Calculated properties

Crystal & Symmetry & System & lab value & Theory & Remark & Result \\
\hline
Sr-Ni compound SrNi3 & R-3m, no. 166 & - & - & MS-PBEl & - & mean density of states in a window of roughly ±0.4 eV centred on EF 1.129 states/eV per atom \\
tetrataenite (NiFe) & - & - & volume 11.49 Å³/atom (diffraction) & GGA-PBEsol & - & mean atomic volume 10.8 Å³/atom \\
Rh-Al compound RhAl2 & Fm-3m, no. 225 & - & - & GGA-PBEsol & - & E_form -0.64 eV/atom \\
Pd-Al-Ga compound Pd4Al3Ga3 & P2/m, no. 10 & superlattice with a 1 + 1 repeat & - & GGA-PBEsol & - & E_form -0.67 eV/atom \\
strontium iron copper oxide Sr2FeCuO4 & C2/m, no. 12 & superlattice with a 2 + 2 repeat & - & HSE06 hybrid DFT & not the ground state & harmonic mean of the directional hole effective masses 0.893 m0; maximum spin magnetic moment on a single atom 2.674 μB \\
Zr-Pd-Zn-Ga compound Zr2Pd4ZnGa & P-3m1, no. 164 & superlattice with a 1 + 1 repeat & - & PET-OMAD-S (machine-learned potential) & - & Debye temperature from elastic wave velocities 287.9 K \\
Fe-Co-Ga compound FeCo3Ga2 & Cmmm, no. 65 & - & - & GGA-PBEsol & - & mean atomic volume 11.5 Å³/atom \\
manganese tungsten oxide MnWO4 & P2/c, no. 13 & - & formation enthalpy -1305 kJ/mol (monoclinic, 298 K) & HSE06 hybrid DFT & not the ground state & E_form -2.16 eV/atom \\